DFT results

HSE06 gives ordered Cu₂CdSn₀.₅Si₀.₅SSe₃ in Cm (+1% uniaxial strain along [001]) a calculated Eg of 1.2 eV.

PBEsol predicts that TbNaO₂ in R3̄m has a calculated Eg of 0.2 eV.

r2SCAN+SOC predicts that IrMo₂O₆ in P3̄m1 (at 7.5 GPa) (remark: not the ground state) has a calculated Eg of 0.0 eV.

HISS predicts that LaZnSrBaTe₄ in P2/m has a calculated Eg of 0.0 eV.

HSE06 predicts that W5Mo3 in P4/mmm has a calculated Eg of 0.0 eV.

LDA gives ordered Ag₂Si₀.₅Ge₀.₅S₃ in Cm (at 2 GPa) a calculated Eg of 0.8 eV.

HSE06 predicts that Ni3AuSn2Sb in Cm (+3% biaxial strain in the (001) plane) has a calculated Eg of 0.0 eV.

HSE06 gives ZnPd₂Fe in I4/mmm (spins parallel) a calculated Eg of 0.0 eV.

In experiments on ZnCN2 (I-42d), the band gap is 4.32 eV (indirect gap). HSE06 gives ZnCN₂ in P6₃/mmc a calculated Eg of 3.1 eV.

HSE06+D3(BJ) gives HfGeSeTe₃ in Cmc2₁ a calculated Eg of 1.0 eV.

HSE06 predicts that GaFeLa₂C in P4/mmm has a calculated Eg of 0.0 eV.

HSE06 gives InTlK₄Cl₆ in C2/m a calculated Eg of 4.3 eV.

LDA gives NbOI3 in C2 a calculated Eg of 0.7 eV.

r2SCAN predicts that CdAu₃ in I4/mmm (-1% uniaxial strain along [110]) has a calculated Eg of 0.0 eV.

In the lab, unstrained InAgTe2 (I-42d) shows a band gap of 1.04 eV. PBEsol gives InAgTe₂ in I4̄2d (+1% biaxial strain in the (100) plane, other dimensions held) (remark: doubtful: the gap is so narrow that the bands may be crossed or inverted) a calculated Eg of 0.0 eV.

r2SCAN+SOC gives Mo₂As₃ in C2/m (+0.8% biaxial strain in the (001) plane) a calculated Eg of 0.0 eV.

PBEsol predicts that Sn3Bi2Se3Te3 in C2/m (+3% biaxial strain in the (010) plane, other dimensions held) has a calculated Eg of 0.0 eV.

HSE06 gives Ba₂SiO₄ in P2₁/m (-3.6% biaxial strain in the (100) plane, other dimensions held) a calculated Eg of 6.5 eV.

rSCAN predicts that NiRu₂Nb in P4/mmm has a calculated Eg of 0.0 eV.

r2SCAN-L gives Pd₆ZrLa in P4/mmm a calculated Eg of 0.0 eV.

r2SCAN+D3(BJ)-ATM gives C₆H₃F₃ in C2/c (at 1 GPa) a calculated Eg of 4.7 eV.

PBEsol gives AlNb₈ in C2/m (remark: doubtful: it relaxed to a cell whose proportions differ from the given one's by over 8%) a calculated Eg of 0.0 eV.

r2SCAN predicts that Cu2PtNiAl4 in Fmm2 has a calculated Eg of 0.0 eV.

When NbI5 (phase not stated) at ambient pressure is measured, the band gap is 1.0 eV. HSE12 predicts that NbI₅ in P1̄ (at 6 GPa) has a calculated Eg of 0.9 eV.